Calculated properties

| crystal | space group | system | method | remark | result | experiment |
|---|---|---|---|---|---|---|
| ordered SnGePI₀.₅Br₀.₅ | - | 2D sheet | DFT-LDA | doubtful: it includes the strain energy of another functional's geometry | mixing enthalpy ΔH_mix with respect to SnGePI and SnGePBr in the same 2D structure 1.047 meV atom⁻¹ | - |
| KHgSb | P63/mmc | (11-20) surface, 9.6 Å film | revPBE+D3(BJ) | - | ionization potential (IP) 3.80 eV | - |
| SnS₂ | I4̄2d, No. 122 | - | r2SCAN+D3(BJ) | doubtful: it includes the strain energy of another functional's geometry | heat of formation -0.48 eV per atom | SnS2 (P-3m1): formation enthalpy = -154 kJ/mol (298 K) |
| ordered AlP₀.₇₅As₀.₂₅ | R3m, No. 160 | Te incorporated on the P sublattice (Te(P)) (site 4 of 6), Te doping level: 5.56% | DFT (PBEsol) | doubtful: the moment doesn't fit the electron count, so bands are partly filled on this k-mesh | net spin magnetisation per cell 0.556 μB; largest atomic spin magnetic moment 0.009 μB | - |
| ordered W₀.₅Mo₀.₅S₁.₅Se₀.₅ | Cm, No. 8 | 2D sheet, thickness 1 layer | r2SCAN+D3(BJ) | - | calculated smallest valence-to-conduction band gap at the same k-point 1.820 eV | - |
| Co2Pd | P-6m2 | Au substituting for Pd, 25% Au | DFT (PBEsol) | - | average DOS within approximately ±0.4 eV of the Fermi level 1.052 states/eV per atom; spin polarization near EF -65.56 %; net spin magnetisation per cell 14.57 μB; largest atomic spin magnetic moment 1.895 μB | - |
| LaSi2TaO8 | I-4m2 | (100) surface, 10.3 Å film | r2SCAN meta-GGA | - | surface energy σ 0.53 J/m2 | - |
| ordered PbS₀.₅Se₀.₅ | R3̄m, No. 166 | neutral S vacancy (V(S)), 28-atom supercell | HSE06@PBE | - | calculated max. energy gap near EF 0.602 eV; calculated highest occupied to lowest unoccupied eigenvalue gap 0.602 eV | undoped PbS0.5Se0.5 (alloy, Fm-3m): band gap = 0.33 eV (300 K) |
| ordered YTa₀.₅Nb₀.₅O₄ | C2, No. 5 | neutral Y vacancy (V(Y)) (site 2 of 2), supercell size: 24 atoms, reference: pure elements | r2SCAN meta-GGA | - | defect formation energy 15.88 eV | - |
| sudburyite (PdSb) | P63/mmc | (11-20) surface, 8.1 Å film | DFT-LDA | - | surface energy σ 1.03 J/m2 | - |
| (100)-oriented FeNi₃ surface | Pmmn, No. 59 | t_film = 4.1 Å | DFT (PBE) | - | vacuum work function 4.92 eV | - |
| (101̄1)-oriented AlAg surface | R3̄m, No. 166 | t_film = 7.7 Å | DFT (PBE) | - | surface energy σ 0.79 J/m2 | - |